Calculations on Fe2BiO in I41/amd with CHGNet 0.3.0 (machine-learned potential) yield a volume of 17.9 Å³/atom.
In the lab, unstrained Ti2N (P42/mnm) shows a volume of 12.37 Å³/atom (diffraction). Calculations on ε-Ti2N ((100) in-plane biaxial strain of -1.2%) with r2SCAN+D3(BJ) yield a volume of 12.0 Å³/atom.
Calculations on the vanadium gold aluminum boride V4AuAlB2 in P-6m2 with PBEsol yield a lowest optical phonon at the zone centre (negative if imaginary) of 87.72 cm⁻¹.
Calculations on Ge4TeF6 in R3 with r2SCAN+rVV10 yield a volume of 18.9 Å³/atom.
Experimentally, CaO2 (I4/mmm) has a formation enthalpy of -157.5 kcal/mol. With MACE-MPA-0 (machine-learned potential), we obtain for CaO2 in Fm-3m an energy of formation of -1.66 eV/atom.
With r2SCAN0, we obtain for the magnesium mercury sulfide MgHg2S3 in Cm (Imm2 configuration) a calculated band gap of 2.33 eV.
With LDA, we obtain for the scandium indium aluminum nitride ScIn3AlN5 in Imm2 ((001) in-plane biaxial strain of +3%) a calculated band gap of 0.75 eV.
Calculations on the strontium lead hafnium oxide SrPbHf2O6 in Pmma (Pmma site ordering, fraction of unlike pairs = 67%) with MACE-MPA-0 (machine-learned potential) yield a volume of 14.1 Å³/atom.
With PET-MAD-S 1.6 (machine-learned potential), we obtain for the Ti-Mo compound Ti3Mo5 in Pbam a lowest optical phonon at the zone centre (negative if imaginary) of 58.68 cm⁻¹.
Calculations on the strontium cadmium oxide Sr3CdO4 in Pm-3m with PBEsol+U yield a volume of 15.8 Å³/atom.
With r2SCAN, we obtain for Ta2Si in I4/mmm a volume of 16.4 Å³/atom.
Calculations on the Ir-Ru-Zn-Ga compound IrRuZnGa in F-43m ((110) in-plane biaxial strain of +2%) with LDA yield a calculated band gap of 0.00 eV.
With SevenNet-l3i5 (machine-learned potential), we obtain for the Cr-Ni compound Cr2Ni3 in I4/mmm a lowest optical phonon at the zone centre (negative if imaginary) of 102.8 cm⁻¹.
Calculations on the Hf-Ni-Al compound HfNi2Al5 in I4/mmm with optB88-vdW yield a density of states within about 0.2 eV of the Fermi level of 0.309 states/eV per atom.
Calculations on Pb7SSe4Te2 in R-3m with HSE06 yield a calculated smallest direct gap of 0.921 eV.
Experiment gives unstrained BeTe (zinc blende, F-43m) a band gap of 2.8 eV (300 K, indirect, optical reflection). With LDA+SOC, we obtain for zinc-blende BeTe (+1.6% equibiaxial strain in (111), other strain components zero) a calculated band gap of 1.57 eV.